DFT results

Formula & Symmetry & System & Theory & Remark & Result & measured \\
\hline
Au & Fm-3m & at 16 GPa & r²SCAN & - & density of states within about 0.2 eV of the Fermi level 0.256 states/eV per atom; mean Fermi velocity 14.64 10⁵ m/s & - \\
hexagonal CuBa2S3 & P-6 & - & PBEsol & doubtful: the average over energy may be far from the value at the Fermi level itself, and can even change the other way & density of states within about 0.2 eV of the Fermi level 0.928 states/eV per atom; spin polarisation near the Fermi level -10.01 % & - \\
zinc-blende gallium bismuthide & F-43m & - & PBEsol & - & density of states within about 0.2 eV of the Fermi level 0.130 states/eV per atom & - \\
cubic VSc3KP4 & P-43m & - & PBEsol & - & density of states within about 0.2 eV of the Fermi level 1.091 states/eV per atom & - \\
tetragonal Ru2LaP2 & I4/mmm & on the lattice of LaNi2P2 & RPBE & - & density of states within about 0.2 eV of the Fermi level 0.450 states/eV per atom & - \\
tetragonal Sn4Ag4LaGd & P4mm & -1% biaxial strain in the (110) plane & PBEsol & doubtful & density of states within about 0.2 eV of the Fermi level 0.553 states/eV per atom; spin polarisation near the Fermi level -29.94 % & - \\
orthorhombic NiPtCo & Imm2 & -2% biaxial strain in the (001) plane & PBEsol & - & density of states within about 0.2 eV of the Fermi level 0.979 states/eV per atom; mean Fermi velocity 3.152 10⁵ m/s; spin polarisation near the Fermi level -60.68 %; largest spin moment on one atom 1.840 μB & - \\
hexagonal tantalum mononitride & P63/mmc & -3% biaxial strain in the (0001) plane & r²SCAN & - & density of states within about 0.2 eV of the Fermi level 0.187 states/eV per atom; mean Fermi velocity 5.948 10⁵ m/s; energy relative to the unstrained cell 51.85 meV/atom; mean in-plane stress, positive in tension -27.03 GPa & - \\
CdI2-type FeBr2 & P-3m1 & +2% uniaxial strain along [11-20] & rev-vdW-DF2 & - & density of states within about 0.2 eV of the Fermi level 0.978 states/eV per atom; mean Fermi velocity 1.182 10⁵ m/s; spin polarisation near the Fermi level -100 %; largest spin moment on one atom 3.455 μB; energy relative to the unstrained cell 1.696 meV/atom; uniaxial stress, positive in tension 1.082 GPa & unstrained FeBr2 (CdI2 type, P-3m1): ordered moment = 4.4 μB (for Fe, extrapolated to 0 K) \\
orthorhombic Al2TaTi & Pmmm & on the lattice of TiTaSi2 & PBE & - & density of states within about 0.2 eV of the Fermi level 0.647 states/eV per atom & - \\
TaNbO4 & Cmmm & at 5 GPa & LAK & - & density of states within about 0.2 eV of the Fermi level 0.445 states/eV per atom & - \\
hexagonal VMoTe4 & P-6m2 & - & PBE & - & density of states within about 0.2 eV of the Fermi level 0.203 states/eV per atom; spin polarisation near the Fermi level -32.98 %; largest spin moment on one atom 1.320 μB & - \\
AlNb2C MAX phase & - & - & PBE & - & density of states within about 0.2 eV of the Fermi level 0.408 states/eV per atom & - \\
hexagonal SnSSe & P63mc & - & LDA & - & density of states within about 0.2 eV of the Fermi level 0.368 states/eV per atom & - \\
tetragonal As2OTe2 & P4/nmm & at 4 GPa & SCAN & doubtful & density of states within about 0.2 eV of the Fermi level 0.124 states/eV per atom & - \\
B2 nickel monoaluminide & Pm-3m & - & PBEsol & - & density of states within about 0.2 eV of the Fermi level 0.413 states/eV per atom; mean Fermi velocity 7.027 10⁵ m/s; shear modulus (Hill average) 78.16 GPa; Young's modulus (Hill average) 203.9 GPa; elastic constant C11 222.8 GPa; elastic constant C12 149.5 GPa & shear modulus = 71.5 GPa (polycrystal, 295 K), Young's modulus = 188 GPa (polycrystal, 298 K), C11 = 212 GPa (B2, single crystal, 298 K), C12 = 143 GPa (B2, single crystal, 298 K) \\
WAsBr & P-6m2 & at 1.5 GPa & LDA & - & density of states within about 0.2 eV of the Fermi level 0.741 states/eV per atom & - \\
hexagonal In6SiS & P-6m2 & - & PBE & - & density of states within about 0.2 eV of the Fermi level 0.418 states/eV per atom & - \\
hexagonal silicon carbide & P-6m2 & - & LDA & - & density of states within about 0.2 eV of the Fermi level 0.081 states/eV per atom & - \\
trigonal SnVSe4 & P-3m1 & on the lattice of TaSnSe4 & PBE+D3(BJ) & - & density of states within about 0.2 eV of the Fermi level 0.434 states/eV per atom; spin polarisation near the Fermi level 69.75 %; largest spin moment on one atom 1.290 μB & - \\
tetragonal PbCdTe2 & P4/mmm & at 4 GPa & WC & - & density of states within about 0.2 eV of the Fermi level 0.237 states/eV per atom; mean Fermi velocity 5.259 10⁵ m/s & - \\
tetragonal RuCeSi & P4/nmm & - & PBEsol & - & density of states within about 0.2 eV of the Fermi level 1.655 states/eV per atom; spin polarisation near the Fermi level 41.53 %; largest spin moment on one atom 0.317 μB & - \\
trigonal SnPb7 & P3m1 & - & revPBE & - & density of states within about 0.2 eV of the Fermi level 0.261 states/eV per atom & - \\
hexagonal BiCuTi & P63/mmc & - & vdW-DF & - & density of states within about 0.2 eV of the Fermi level 0.799 states/eV per atom; spin polarisation near the Fermi level 22.44 %; largest spin moment on one atom 0.904 μB & - \\
trigonal Sn2VS3Se3 & P3m1 & -1% biaxial strain in the (0001) plane & LDA & - & density of states within about 0.2 eV of the Fermi level 0.244 states/eV per atom; spin polarisation near the Fermi level 63.99 %; largest spin moment on one atom 1.380 μB & - \\
orthorhombic Ni2PtMn & Pmm2 & - & PBEsol & - & density of states within about 0.2 eV of the Fermi level 0.961 states/eV per atom; spin polarisation near the Fermi level 3.09 %; largest spin moment on one atom 3.409 μB & - \\
cubic zirconium monocarbide & - & - & RPBE & - & density of states within about 0.2 eV of the Fermi level 0.154 states/eV per atom; mean Fermi velocity 5.651 10⁵ m/s & - \\
FePtNi & P3m1 & -1.5% biaxial strain in the (0001) plane, other dimensions held & PBEsol & - & density of states within about 0.2 eV of the Fermi level 0.832 states/eV per atom; mean Fermi velocity 4.190 10⁵ m/s; spin polarisation near the Fermi level -57.03 %; largest spin moment on one atom 2.793 μB & - \\
trigonal RhCo2 & P-3m1 & - & PBE & - & density of states within about 0.2 eV of the Fermi level 1.253 states/eV per atom; mean Fermi velocity 3.154 10⁵ m/s; spin polarisation near the Fermi level -45.85 %; largest spin moment on one atom 1.810 μB & - \\
monoclinic MoWGe2Si2 & C2/m & -0.75% biaxial strain in the (010) plane & PBEsol & - & density of states within about 0.2 eV of the Fermi level 0.127 states/eV per atom; energy relative to the unstrained cell 2.359 meV/atom; mean in-plane stress, positive in tension -3.578 GPa & - \\
monoclinic NiCoGeSi & P21/m & - & optB88-vdW & - & density of states within about 0.2 eV of the Fermi level 0.396 states/eV per atom & - \\
rhombohedral FeCo & R-3m & - & PBE & - & density of states within about 0.2 eV of the Fermi level 1.291 states/eV per atom; mean Fermi velocity 2.754 10⁵ m/s; spin polarisation near the Fermi level -24.86 %; largest spin moment on one atom 2.319 μB & Fe0.5Co0.5 (alloy): ordered moment = 2.9 μB (for Fe, neutron diffraction) \\